DFT results

With GW (G0W0 from PBE), we obtain for rock salt MgTe a calculated smallest valence-to-conduction band gap at the same k-point of 3.179 eV. As measured, MgTe (F-43m) has a band gap of 3.6 eV.
Calculations on PtS (space group P4_2/mmc, #131) (uniaxial strain ε = -0.5% along [001]) with HSE yield a calculated smallest valence-to-conduction band gap at the same k-point of 1.871 eV. When unstrained PtS (P42/mmc) is measured, the optical gap is 0.8 eV (300 K, direct).